r²SCAN predicts that NaPtSi3 (space group I4mm) has a magnetic moment per atom of 0.0 μ_B/atom. r²SCAN gives K3CrTe3 (space group P63/mcm) an E_f of -0.9 eV per atom. r²SCAN gives NaV2O4 (space group Cmcm) (NSP calculation) a ρ of 4.68 g/cc, an E_coh of 5.53 eV per atom and a density of states at the Fermi energy of 0.519 per eV per atom. r²SCAN+U gives Ag3Co2Cl10 (space group R-3) a volume of 30 A^3/atom. r²SCAN gives SnVO(PO4) (space group P-1) a ρ of 4.62 g/cc, an energy above the convex hull of competing phases of 5 meV per atom and an E_coh of 5.46 eV per atom. DD-r²SCANH with spin-orbit coupling predicts that chalcopyrite MgSiAs2 has a theoretical band gap E_g of 2.0 eV. When it is measured, the band gap is 1.83 eV. GGA-PBE predicts that NiP2 (space group Pnma) has a volume of 15 A^3/atom. Measurements on NiP2 (C2/c) find a volume of 14.59 Å³/atom (diffraction). r²SCAN gives Fe7Ga (space group Fm-3m) a volume of 12 A^3/atom. HSE gives La4BiO4I (space group C2/m) a theoretical minimum direct band gap of 0.43 eV. HSE predicts that AgC (space group P-6m2) has a theoretical band gap E_g of 1.5 eV. PBEsol+DMFT at 600 K, paramagnetic predicts that Ba2CrRuO6 (space group P63mc) (double counting: following, kelvin: 600) has a DMFT gap in the paramagnetic phase of 0.8 eV, a largest dynamically screened local magnetic moment along a single axis in the paramagnetic phase (DMFT) of 2.8 Bohr magnetons and a maximum instantaneous local moment along a single axis (DMFT) of 3.00 Bohr magnetons. r²SCAN+U fit to orders, Monte Carlo gives Rb2MnF4 (space group I4/mmm) a T_N from exchange constants fitted to spin-configuration energies of 33 K. In the lab, Rb2MnF4 (I4/mmm) shows a Néel temperature of 38.4 K (neutron diffraction). r²SCANh predicts that K2CuTaSe4 (space group Fddd) has an E_f of -1.1 eV per atom. r²SCAN predicts that Gd2Ir6Cu6Zn5 (space group R-3m) has an E_f of -0.3 eV per atom. r²SCAN gives Li3ScBi2 (space group I-42d) an E_f of -0.7 eV per atom. r²SCAN+rVV10 predicts that K2TeSe3 (space group P-3) has an O2 mass uptake (step 1) of 2.7 %. GGA-PBE predicts that EuAsO4 (space group I41/amd) has an E_f of -2.1 eV per atom. r²SCAN predicts that trigonal Cr2S3 has a ρ of 3.85 g/cc, an energy above the convex hull of competing phases of -54 meV per atom and an E_coh of 4.21 eV per atom. Experiment gives it a density of 3.87 g/cm³ (hexagonal). Experiment gives Cr2S3 (phase not stated) a cohesive energy of 4.05 eV per atom (heats of formation). r²SCAN predicts that CaLaW4Si4C2 (space group P4/mmm) has a volume of 16 A^3/atom. HSEsol predicts that CuBS2 (space group I-42d) has an E_f of -0.5 eV per atom. r²SCAN gives NdMgAg2 (space group R-3m) (remark: 4f levels left out) a theoretical band gap E_g of 0.0 eV. GGA-PBE predicts that Hf6CoGa2 (space group P-62m) has a ρ of 12.10 g/cc, an energy above the convex hull of competing phases of -17 meV per atom, an E_coh of 5.80 eV per atom and a density of states at the Fermi energy of 1.23 per eV per atom. r²SCAN predicts that K2CaSi4 (space group P21/m) (NSP calculation) has an E_f of -0.2 eV per atom. r²SCAN predicts that KCl2 (space group R-3m) has a ρ of 1.73 g/cc, an energy above the convex hull of competing phases of 52 meV per atom and an E_coh of 2.64 eV per atom.